First-principles data

Formula; Symmetry; System; observed; Theory; Remark; Result
ZnAl2O4; I4/mmm; -; -; DFT-r2SCAN; -; electronic density of states near the Fermi level (within about 0.2 eV) 0.082 states/eV per atom
4H-Ge; -; under biaxial strain of -4.5% in the (0001) plane; -; Tersoff (force field); -; "E_strained − E_unstrained 57.06 meV per atom; mean in-plane stress (negative in compression) -9.524 GPa"
MgCd2Zn3Se6; P31m; -; -; DFT-PBEsol; -; mh* (harmonic average over directions) 0.282 mₑ
PBr3; P6_3; under biaxial strain of +1% in the (0001) plane, other dimensions fixed; -; rev-vdW-DF2; -; "E_strained − E_unstrained -0.016 meV per atom; mean in-plane stress (negative in compression) 0.176 GPa"
InGa3Al2P2As4; P1; 43% unlike-species pairs, P1 ordering; -; PET-OMAD-S (machine-learned potential); -; E − E(P1 order, 50% unlike pairs) 3.956 meV per atom
Al3As2Sb; P3m1; -; -; DFT-PBE; -; "polycrystalline transverse sound velocity 3.039 km s⁻¹; Debye temperature from elastic constants 340.5 K"
GeGa2Te4; R-3m; under 4.5 GPa; -; r2SCAN+D3(BJ); doubtful: two programs disagree under rev-vdW-DF2; unit-cell edge length c 39.87 Å
ordered Ta0.25Nb0.75Sb; Pmm2; -; -; PET-MAD-S 1.6 (machine-learned potential); -; heat of formation -0.14 eV atom⁻¹
cubic CsO4Cl; F-43m; uniaxial strain ε = +1% along [110]; unstrained CsO4Cl (F-43m): volume = 21.01 Å³/atom (diffraction); DFT-PBE; -; cell volume per atom 22.1 A^3/atom
ZrCoBi; F-43m; -; -; HSE03; -; calculated energy gap 1.16 eV
RbSnBr3; Pm-3m; -0.5% biaxial strain in the (111) plane; -; DFT-PBE; -; cell volume per atom 40.5 A^3/atom
Ti3IrSi4; Pm; -1.5% uniaxial strain along [100]; -; PET-MAD-S 1.6 (machine-learned potential); -; cell volume per atom 14.3 A^3/atom
Ba2GaTaO6; P4/mmm; -; -; DFT-r2SCAN; -; minimum optical phonon frequency ω_min at the Γ point (imaginary modes negative) 87.07 1/cm
CoCu; Imma; -; -; DFT-PBE; doubtful: it includes the strain energy of another functional's geometry; energy relative to the ordered R-3m structure 14.05 meV per atom
SnSe; -; nanosheet; -; PW91; doubtful: the cell's symmetry or starting geometry may have kept it from a lower structure; valence band maximum below the vacuum level 4.29 eV
ordered Sr0.5Ba0.5HfO3; P4/mmm; -; -; vdW-DF-cx; -; heat of formation -3.65 eV atom⁻¹
ordered Ge0.75Sn0.25; P-4m2; -; -; vdW-DF; -; "electronic density of states near the Fermi level (within about 0.2 eV) 0.087 states/eV per atom; shear modulus (VRH average) 29.42 GPa; Young's modulus (Voigt–Reuss–Hill average) 71.63 GPa; second-order elastic constant C11 84.43 GPa; second-order elastic constant C12 12.56 GPa; second-order elastic constant C13 28.18 GPa"
Ir2GeSi2; I4/mmm; -; -; DFT-PBEsol; -; cell volume per atom 15.8 A^3/atom
CoMnV2O7; C2; -; -; DFT-HSE06; -; maximum spin magnetic moment on a single atom 4.415 μ_B
SnSSe; Cm; under biaxial strain of -2.4% in the (100) plane; -; PBE+D3(BJ); -; "unit cell dimension a 13.84 Å; lattice parameter b 3.668 Å; unit-cell edge length c 8.544 Å; volumetric mass density 5.406 g/cm3; average nearest-neighbour interatomic distance 2.617 Å; distance from tin to the closest atom in its first coordination shell 2.566 Å"
CsRbPb2Br6; P4/mmm; -; -; PBE+D3(BJ); -; me* 0.23 mₑ
HfGeSiN4; Pm; -; -; MACE-MPA-0 (machine-learned potential); -; incompressibility 144 GPa
Re2S3Te; P3m1; -; -; DFT-r2SCAN; doubtful: it includes the strain energy of another functional's geometry; heat of formation -0.21 eV atom⁻¹
ordered SrZr0.5Ti0.5O3; I4/m; under biaxial strain of -3% in the (110) plane; -; DFT-PBE; doubtful; mh* (harmonic average over directions) 2.190 mₑ
Mo3Nb3CN5; P4mm; -; -; rev-vdW-DF2; -; calculated energy gap 0.00 eV
IrRuCl6; -; nanosheet, uniaxial ε = -1% along the shortest lattice translation; -; DFT-PBEsol; -; "average nearest-neighbour interatomic distance 2.333 Å; thickness t measured between outermost atomic centres 2.617 Å; distance from iridium to the closest atom in its first coordination shell 2.331 Å; largest Ir–ligand distance in the first coordination shell 2.333 Å; lateral strain ε_lat (in-plane) 0.424 %"
Hf2ZrTiO8; P-42m; -0.75% biaxial strain in the (001) plane; -; DFT-PBEsol; -; perpendicular strain ε⊥ along the (001) normal 0.570 %
NbTaN2; P-3m1; -; -; DFT-PBE; doubtful: it includes the strain energy of another functional's geometry; heat of formation -0.97 eV atom⁻¹
ordered W0.25Mo0.75N; P-3m1; uniaxial strain ε = -0.75% along [0001]; -; revPBE; -; electronic density of states near the Fermi level (within about 0.2 eV) 0.368 states/eV per atom
rutile SnO2; P42/mnm; -; volume = 11.92 Å³/atom (diffraction); MACE-MPA-0 (machine-learned potential); -; cell volume per atom 12.5 A^3/atom
TiSi4C4Sn; P3m1; -; -; DFT-r2SCAN; doubtful: it includes the strain energy of another functional's geometry; heat of formation 0.18 eV atom⁻¹
cubic Ag2O; Pn-3m; -0.8% biaxial strain in the (001) plane; -; DFT-PBEsol; -; minimum optical phonon frequency ω_min at the Γ point (imaginary modes negative) 42.79 1/cm